Calculations on Ta5 V1 (No. 65) (+2.25% biaxial strain parallel to (010), zero out-of-plane strain) with DFT-r2SCAN (remark: without LO-TO splitting) yield a highest optical phonon frequency at Γ of 208 cm⁻¹.
With DFT-HSE06, we obtain for Ba2 Bi2 O2 Te3 (No. 12) a computed band gap Eg of 1.68 eV.
Calculations on ordered Mg₀.₅Hg₀.₅Se (No. 166) with r²SCAN+D3(BJ) (remark: without LO-TO splitting) yield a highest optical phonon frequency at Γ of 255 cm⁻¹.
Calculations on O2 Pb1 V1 (No. 166) with DFT-PBEsol yield a net magnetic moment μ of 0.45 Bohr magnetons per atom.
Calculations on Ge1 Pt3 Si2 Ti1 Zr2 (No. 44) with DFT-r2SCAN yield a formation energy from the elements of -1.10 eV/atom.
With PBEsol0, we obtain for ordered In₀.₂Al₀.₈N (No. 44) a computed minimum direct energy gap of 4.124 eV. Experiment gives In0.2Al0.8N (alloy, P63mc) a band gap of 4.44 eV (film, in the basal plane, 300 K, spectroscopic ellipsometry).
Calculations on Al5 Ca1 Rh1 (No. 123) with DFT (LDA) yield a N(E) within ~0.2 eV of EF of 0.320 states/eV per atom.
Calculations on Ag2 Al1 Sr2 (No. 71) with HSE12s yield a lowest zone-center optical phonon frequency (negative if imaginary) of 74.42 cm⁻¹.
With PET-OMat-S (machine-learned potential), we obtain for Ni3 Rh2 (No. 139) a lowest zone-center optical phonon frequency (negative if imaginary) of 105.4 cm⁻¹.
Calculations on RbAgS (P4/nmm) with DFT-PBEsol (remark: doubtful) yield a mean high-frequency relative permittivity of 6.233 and a polarization-averaged long-wavelength refractive index of 2.497.
With DFT (LDA), we obtain for L12 MnNi₃ (No. 221) (biaxially strained by -1.6% in the (001) plane) a N(E) within ~0.2 eV of EF of 1.349 states/eV per atom, an average band velocity magnitude at EF of 2.081 10⁵ m/s, a spin polarisation of the electronic states near the Fermi level of 20.71 % and a maximum local spin moment of 2.853 μ_B. Measurements on unstrained MnNi3 (Pm-3m) find an ordered moment of 3.2 μB (for Mn, ordered alloy).
With r²SCAN+rVV10, we obtain for H2 Sn1 Te1 (No. 166) (remark: without LO-TO splitting) a highest optical phonon frequency at Γ of 1119 cm⁻¹.
Calculations on Hf2 O6 Ti1 (No. 162) with DFT-PBEsol yield a bulk modulus of 217 GPa.
Calculations on O1 P1 Ti1 Y1 (No. 129) with DFT-PBEsol yield a lowest zone-center optical phonon frequency (negative if imaginary) of 75.69 cm⁻¹, a ρab (phonon-limited, 300 K) of 29.31 μΩ cm, a c-axis ρe-ph at 300 K of 1960 μΩ cm, a λep of 0.533 and an average distance an electron travels between collisions at 300 K of 5.080 nm.
With TM, we obtain for Ta1 V4 W1 (No. 216) an average volume per atom of 14.5 A^3/atom.
With PET-OMat-S (machine-learned potential), we obtain for Al2 B1 Ga2 Sb5 (No. 160) (remark: without LO-TO splitting) a highest optical phonon frequency at Γ of 527 cm⁻¹.
With HSEsol, we obtain for Ba (No. 229) (biaxially strained by +3% in the (001) plane) an average volume per atom of 64.6 A^3/atom. Experiment gives unstrained Ba (Im-3m) a volume of 62.50 Å³/atom (5 K, diffraction).
Calculations on CsNbO3 (R3m) (on the lattice of TlNbO3) with DFT-r2SCAN (remark: without LO-TO splitting) yield a highest optical phonon frequency at Γ of 607 cm⁻¹.
Calculations on Ti2Ga3N5 (Imm2) with DFT-r2SCAN yield a lowest zone-center optical phonon frequency (negative if imaginary) of 116.5 cm⁻¹.
With DFT-PBEsol, we obtain for Cu2 Mg1 Sr1 Zn2 (No. 164) a lowest zone-center optical phonon frequency (negative if imaginary) of 83.58 cm⁻¹, a ρab (phonon-limited, 300 K) of 6.244 μΩ cm, a c-axis ρe-ph at 300 K of 26.36 μΩ cm, a λep of 0.283 and an average distance an electron travels between collisions at 300 K of 14.16 nm.
With DFT-PBEsol, we obtain for Al1 In1 O3 (No. 160) a lowest zone-center optical phonon frequency (negative if imaginary) of 179.9 cm⁻¹, a mean high-frequency relative permittivity of 4.011, an average lattice thermal conductivity at 300 K of 28.30 W m⁻¹ K⁻¹, a κph(300 K) perpendicular to the c axis of 30.55 W m⁻¹ K⁻¹, a lattice thermal conductivity κL along c at 300 K of 23.79 W m⁻¹ K⁻¹ and an average lattice thermal conductivity of the isotopically pure crystal at 300 K of 28.35 W m⁻¹ K⁻¹.
With MACE-MPA-0 (machine-learned potential), we obtain for Ru7 Ti1 (No. 225) a lowest zone-center optical phonon frequency (negative if imaginary) of 35.20 cm⁻¹.
With DFT-PBEsol, we obtain for P2 Rb2 Si1 (No. 72) (using the K₂SiP₂ cell parameters) a static dielectric constant ε0 of 9.3.
With DFT-PBEsol, we obtain for Li1 Na1 Rb2 Te2 (No. 115) a computed band gap Eg of 2.11 eV.
With evGW0@r²SCAN, we obtain for Ga1 In4 P4 Sb1 (No. 44) (at 4.5 GPa) a computed minimum direct energy gap of 1.177 eV.
Calculations on B4 Fe1 Mn1 Re2 (No. 6) with DFT-r2SCAN yield a formation energy from the elements of -0.28 eV/atom.
With PET-OMAD-S (machine-learned potential), we obtain for Ag4 In1 (No. 87) an average volume per atom of 17.5 A^3/atom.
Calculations on KRbTeSe (P3m1) with MGGAC yield a computed minimum direct energy gap of 1.913 eV.
Calculations on Bi1 Mg1 Rb1 (No. 129) with DFT-HSE06 (remark: without LO-TO splitting) yield a highest optical phonon frequency at Γ of 245 cm⁻¹.
Calculations on F1 H2 K3 (No. 71) (at 3 GPa) with DD-PBE0 yield a computed minimum direct energy gap of 7.299 eV.
Calculations on Al1 Ga3 P2 Sb2 (No. 156) with DFT-r2SCAN yield an average volume per atom of 24.4 A^3/atom.
Calculations on In3 Na1 Sb2 Te2 (No. 115) with r²SCAN+SOC yield a formation energy from the elements of -0.48 eV/atom.